[GW (G0W0 from r²SCAN)] InGa2As3 [Cc]: calculated band gap = 1.0 eV
[r²SCAN] Nb7 W1 [I4/mmm, tetragonal]: calculated band gap = 0.0 eV
[HSE06] B2 Ba2 O5 [P2₁/c, monoclinic]: calculated band gap = 5.7 eV
[r²SCAN] Tl2Ra3O6 [I4/mmm]: calculated band gap = 0.0 eV
[r²SCAN+U+rVV10] MnMo2F12 [P-1]: calculated band gap = 1.7 eV
[GW (G0W0 from r²SCAN)] InGeO3 [P-31m]: calculated band gap = 3.5 eV
[r²SCAN] K2 O6 Pb1 U1 [Fm-3m, cubic]: calculated band gap = 2.2 eV
[r²SCAN] Hf3 Ir1 Sb2 Zr3 [P-62m, hexagonal]: calculated band gap = 0.0 eV
[r²SCAN+U] Ba2 Co9 O14 [R-3, rhombohedral]: calculated band gap = 2.2 eV
[HSE06] Cs1 Ga1 I4 [I-4, tetragonal]: calculated band gap = 3.6 eV
[HSE06] 1T-HfS₂: calculated band gap = 1.9 eV; vs measured: band gap 1.96 eV (1T octahedral layered)
[r²SCAN] Ag1 Sc1 Zr2 [Pmma, orthorhombic]: calculated band gap = 0.0 eV
[HSE06] TlCu(CO₃)(OH) [P6₃/m, hexagonal]: calculated band gap = 3.9 eV
[HSE06] Ir3 Rh1 Sr2 [R-3m, rhombohedral]: calculated band gap = 0.0 eV
[HSE06] Cs2HgBrCl3 [Immm]: calculated band gap = 2.1 eV
[HSE06] Nb2WTe4Se2 [R3m]: calculated band gap = 0.0 eV
[HSE06] Gd5 I3 O10 Te2 [C2/m, monoclinic]: calculated band gap = 3.5 eV
[HSE06] Al(NH3)3Cl3 [P-1]: calculated band gap = 6.5 eV
[HSE06] F2 Fe2 O1 S2 Sr2 [I4/mmm, tetragonal]: calculated band gap = 3.0 eV
[r²SCAN+rVV10] Fr5 O2 Pd1 Se1 [P4/mmm, tetragonal]: calculated band gap = 0.0 eV
[r²SCAN] Al3 Ni1 Zr2 [P6₃/mmc, hexagonal]: calculated band gap = 0.0 eV
[HSE06] C2 O6 Sc1 Tl1 [C2/c, monoclinic]: calculated band gap = 5.3 eV
[HSE06] Cl7 In1 Mn2 Rb2 [I4/mmm, tetragonal]: calculated band gap = 5.0 eV
[HSE06] Lu2 S4 Sr1 [Pnma, orthorhombic]: calculated band gap = 2.7 eV
[HSE06] Ca2 Se3 Sn1 [P-3m1, trigonal]: calculated band gap = 1.9 eV
[HSE06] ordered YSe₁.₇₅S₀.₂₅ [P1, triclinic]: calculated band gap = 0.4 eV
[HSE06] C22H24O8 [P-1]: calculated band gap = 4.1 eV
[r²SCAN] Hf5 In1 [P-62m, hexagonal]: calculated band gap = 0.0 eV
[r²SCAN] Ga3 Na3 O12 Te2 [Ia-3d, cubic]: calculated band gap = 2.9 eV
[HSE06] C₇H₄OCl₂ [P2₁, monoclinic]: calculated band gap = 3.6 eV
[HSE06] K3MnH5 [I4/mcm]: calculated band gap = 4.2 eV
[r²SCAN] Ac1 Gd3 O16 V4 [C222, orthorhombic]: calculated band gap = 3.4 eV